r2SCAN gives B₂InIr₅Lu₂ (space group P4/mbm, #127) a cell volume per atom of 14.6 Å³ per atom.
r2SCAN predicts that SSc (space group P6₃/mmc, #194) has a cell volume per atom of 17.7 Å³ per atom. In the lab, SSc (Fm-3m) shows a volume of 17.23 Å³/atom (diffraction).
r²SCAN+U predicts that NO₂₀SbW₅ (space group Cm, #8) has a cell volume per atom of 13.3 Å³ per atom.
r2SCAN gives AsBiLa₂O₁₂V₂ (space group C2/c, #15) a cell volume per atom of 13.2 Å³ per atom.